Calculated properties

| crystal | symmetry | case | method | remark | result | measured |
|---|---|---|---|---|---|---|
| C2HfZr | Pmmn | (010) surface plane, 9.3 Å thick film | GGA-PBE | - | density of states within about 0.2 eV of the Fermi level 0.147 states/eV per atom | - |
| α-SeSn | - | ultrathin sheet, 3L | DFT-LDA | - | electron affinity 3.85 eV | SeSn (orthorhombic (GeS-type, Pnma)): electron affinity = 4.03 eV ((100) face, photoemission plus optical absorption) |
| MgO | - | slab cut parallel to the (0001) plane, thickness ≈ 11 Å, Zn substituted for the outermost Mg | HSE06@PBE | - | calculated smallest direct gap 3.799 eV | - |
| Cd3HfSb4SrZn | Pm | - | MACE-MPA-0 (machine-learned potential) | - | bulk modulus 46 GPa | - |
| Cl4Cs3K | Pm-3m | - | rSCAN | doubtful: it includes the strain energy of another functional's geometry | formation energy -2.17 eV/atom | - |
| Co2FeNi | P4/mmm | (110) surface plane, 5.2 Å thick film | vdW-DF-cx | - | work function 4.89 eV | - |
| SeTe7W4 | P3m1 | V_Te^0 (site 6 of 7), 36-site supercell, all Δμ = 0 relative to the elemental phases | GGA-PBE | doubtful: it includes the strain energy of another functional's geometry | formation energy 2.58 eV | - |
| C7Si6Ti | R3m | - | GFN1-xTB (tight binding) | - | calculated widest gap near the Fermi level 0.396 eV; calculated gap between filled and empty levels 0.396 eV | - |
| Pt5S2Se8 | C2/m | ultrathin sheet, 2L | r²SCAN | - | ionization potential 5.14 eV | - |
| Ge3Si3N8 | Pm | neutral N vacancy (site 2 of 8), 28-atom cell | GGA-PBE | doubtful | net spin moment of the cell 0.970 μB | - |
| MgO2Zn | Cm | (010) surface plane, 4.9 Å thick film | r²SCAN | - | calculated band gap 2.61 eV | Mg0.5Zn0.5O (alloy): band gap = 4.5 eV (film) |
| HgMg3O4 | Cmmm | Hg_Mg^0 (site 1 of 2), 32-site supercell, all Δμ = 0 relative to the elemental phases | PBE+D3(BJ) | doubtful: it includes the strain energy of another functional's geometry | formation energy 4.30 eV | - |
| theophrastite (H2NiO2) | - | ultrathin sheet, 2L | HSE | - | calculated band gap 3.11 eV | bulk H2NiO2 (P-3m1): band gap = 3.5 eV (powder, UV-Vis diffuse reflectance edge) |
| Al6As3P2Sb | P31m | - | GGA-PBEsol | - | static dielectric constant 11.8 | - |
| CeSn3 | - | slab cut parallel to the (111) plane, thickness ≈ 8 Å, La substituted for the outermost Ce | GGA-PBEsol | - | density of states within about 0.2 eV of the Fermi level 1.014 states/eV per atom; spin polarisation near the Fermi level 50.57 %; largest spin moment on one atom 0.663 μB | - |
| GeSe2 | I-42d | Cl substituting for Se, 1 in 16 | RPBE | - | net spin moment of the cell 1 μB; largest spin moment on one atom 0.117 μB | - |
| Ti3SnS8 | P-3m1 | neutral S interstitial, 36-atom cell, from the pure elements | PET-OMAD-S (machine-learned potential) | doubtful: it includes the strain energy of another functional's geometry | formation energy 1.18 eV | - |
| Co3GeNiSi3 | Pm | - | PET-OMat-S (machine-learned potential) | - | shear modulus (Hill average) 78.85 GPa; Young's modulus (Hill average) 205.2 GPa; highest zone-centre vibration of the computed cell 410.5 cm⁻¹; Poisson's ratio (Hill average) 0.301; longitudinal speed of sound in a polycrystal 6.447 km/s; transverse speed of sound in a polycrystal 3.440 km/s | - |
| CdPbSSe | R3m | (11-20) surface plane, 8.0 Å thick film | DFT-LDA | - | surface energy 0.39 J/m2 | - |
| claudetite I (As2O3) | - | ultrathin sheet, number of layers: 1 | DFT-LDA | doubtful: it includes the strain energy of another functional's geometry | formation energy -1.20 eV/atom | - |
| beta-N4Si3 | - | (0001) surface plane, 4.4 Å thick film | GGA-PBE | - | mean distance to the nearest neighbour 1.675 Å; distance between the film's outermost nuclei 3.609 Å; shortest distance between two atoms 1.617 Å | - |
| anatase-type O2Zr | - | (001) surface plane, 8.1 Å thick film | SevenNet-0+D3(BJ) (machine-learned potential) | - | surface energy 1.32 J/m2 | O2Zr (monoclinic, P21/c): mean surface energy = 2.9 J/m² (surface enthalpy, hydrated surface, averaged over facets, calorimetry on nanoparticles) |
| GeO4Si | P2_1/c | (001) surface plane, 9.4 Å thick film | HSE06@PBE | - | ionization potential 8.54 eV | - |
| Al4As3P | P-43m | - | WC | - | calculated widest gap near the Fermi level 1.253 eV; calculated gap between filled and empty levels 1.253 eV | - |
| Mo3S7TeW | P3m1 | Sb_Mo (site 3 of 3), 1 out of 9 | PBE+D3(BJ) | - | substitution energy 4.25 eV | - |
| CSi3 | Imm2 | V_Si^0 (site 2 of 3), calculated in a cell of 40 atoms | r²SCAN | - | density of states within about 0.4 eV of the Fermi level 0.127 states/eV per atom | - |
| GaIn5SSe5 | Cm | - | PBE+D3(BJ) | - | volume 27.9 Å³/atom | - |
| CoSiV | Pnma | (100) surface plane, 8.9 Å thick film | GGA-PBE | - | mean distance to the nearest neighbour 2.337 Å; distance between the film's outermost nuclei 8.737 Å; shortest distance between two atoms 2.246 Å | - |
| SZn | Cm | - | HSE06@PBE | - | calculated widest gap near the Fermi level 3.438 eV; calculated gap between filled and empty levels 3.438 eV | SZn (zinc blende, F-43m): band gap = 3.68 eV (direct, bulk) |
| CoNi | Fd-3m | (001) surface, 3.5 Å film | CHGNet 0.3.0 (machine-learned potential) | - | surface energy 1.92 J/m2 | - |
| Ni3S2 | R32 | - | r²SCAN | - | density of states within about 0.2 eV of the Fermi level 0.419 states/eV per atom | - |
| B6Y | Pm-3m | B_i^0, calculated in a cell of 28 atoms | DFT-LDA | - | density of states within about 0.4 eV of the Fermi level 0.106 states/eV per atom | - |